Simulation summary

formula  symmetry  system  theory  remark  result  observed
LiMnPO4  #82  with the lattice vectors of LiCoPO4  GGA-PBE  -  largest spin moment on one atom 4.851 μB  unstrained LiMnPO4 (olivine, Pnma): ordered moment = 5.2 μB (for Mn, neutron diffraction)
Gd3Co2Sn7  P-1  -  PBE+U  -  largest spin moment on one atom 6.940 μB  -
PdCrO2  #12  ε_[010] = -1.5%, uniaxial  HSE03  -  largest spin moment on one atom 2.331 μB  unstrained PdCrO2 (delafossite, R-3m): ordered moment = 2.2 μB (single crystal, for Cr, 2 K, single-crystal neutron diffraction)
CoV2P2O10  #14  -  r²SCAN  -  largest spin moment on one atom 2.670 μB  -
V3Ir5C2  #127  -  GGA-PBE  -  largest spin moment on one atom 0.000 μB  -
MnZnOS  #156  -  LDA+U  -  largest spin moment on one atom 4.525 μB  -
SrLaCoO4  Cmcm  -  GGA-PBEsol  doubtful  largest spin moment on one atom 1.047 μB  -
perovskite EuTiO3  #221  ε_[110] = +2%, uniaxial  GGA-PBE  -  largest spin moment on one atom 6.497 μB; energy relative to the unstrained cell 3.392 meV/atom; uniaxial stress, positive in tension 4.699 GPa  -
VS2  -  freestanding sheet, +3% in-plane biaxial strain  GGA-PBE  -  largest spin moment on one atom 0.944 μB; energy relative to the unstrained cell 19.55 meV/atom; mean in-plane stress, positive in tension 3.505 N/m  -
RbNa2FeF5  P4/mbm  -  r²SCAN  -  largest spin moment on one atom 3.680 μB  -
Fe2Pb2O7  #46  -  PBE+U  -  largest spin moment on one atom 4.250 μB  -
Rb2CoC2O6  #43  -  r²SCAN  -  largest spin moment on one atom 2.660 μB  -
Ni3Si  #221  with the lattice vectors of Ni3Ge  LDA  -  largest spin moment on one atom 0.000 μB; Poisson's ratio (Hill average) 0.283; longitudinal speed of sound in a polycrystal 6.586 km/s; transverse speed of sound in a polycrystal 3.620 km/s; elastic Debye temperature 547.0 K  -
VSe2  -  freestanding sheet  HSEsol  -  largest spin moment on one atom 1.429 μB  -
ordered VSnS3.5Se0.5  #156  ε_[11-20] = +2%, uniaxial  PBE+D3(BJ)  -  largest spin moment on one atom 1.136 μB; energy relative to the unstrained cell 2.007 meV/atom; uniaxial stress, positive in tension 1.666 GPa  -
CdMnTe2  #156  -  PW91  not the ground state  largest spin moment on one atom 4.253 μB  -
CsCrP2Te7  C2  +1% uniaxial strain along [100]  GGA-PBE  -  largest spin moment on one atom 2.853 μB; energy relative to the unstrained cell 0.348 meV/atom; uniaxial stress, positive in tension 0.283 GPa  -
YTiAl2O6  #121  -  PBEsol0  -  largest spin moment on one atom 0.757 μB  -
SrZrFe4  #216  under 8 GPa  GGA-PBE  -  largest spin moment on one atom 2.055 μB  -
Cs2RbMnF6  #139  -  PBE+U  -  largest spin moment on one atom 3.820 μB  -
MgCdV2O7  #46  -  PBE+U  -  largest spin moment on one atom 0.000 μB  -
CrO2  #136  with the lattice vectors of MoO2  GGA-PBEsol  -  largest spin moment on one atom 2.265 μB  -
CrNbO4  Cmcm  -  GGA-PBEsol  -  largest spin moment on one atom 2.768 μB  -
MnZn  #221  -  PW91  not the ground state  largest spin moment on one atom 3.104 μB  Mn0.50Zn0.50 (alloy, β1, CsCl type, Pm-3m): ordered moment = 3.4 μB (for Mn, canted, total Mn moment, neutron diffraction)
Mn2Ni2Ta2O9  #165  -  PBE+U  -  largest spin moment on one atom 4.580 μB  -
Ba2Mn3Ir  Ama2  -  GGA-PBE  -  largest spin moment on one atom 3.730 μB  -
Sr2TiCoO6  #123  ε_[001] = +1.5%, uniaxial  LDA  doubtful: the k-mesh, or the interpolation on it, may be too coarse  largest spin moment on one atom 1.256 μB  -
RhCo4  R-3m  -  GGA-PBEsol  -  largest spin moment on one atom 1.839 μB  -
LiVSiO4  #63  -  PBE+U  -  largest spin moment on one atom 1.900 μB  -
SbFeO3  #160  -  revTPSS  not the ground state  largest spin moment on one atom 3.027 μB  -
RbMoIn2F6  Fm-3m  -  rev-vdW-DF2  -  largest spin moment on one atom 2.560 μB  -
FeVAlO4  Imma  -  r²SCAN  -  largest spin moment on one atom 3.710 μB  -